According to DFT (PBE), tantalum tetrachloride (TaCl4) in #71 has a mean atomic volume of 31.6 A^3/atom. When TaCl4 (C2/m) is measured, the volume is 24.57 Å³/atom (diffraction). According to DFT (PBE), F12 Li2 Mn5 in #12 has a mean atomic volume of 13.4 A^3/atom.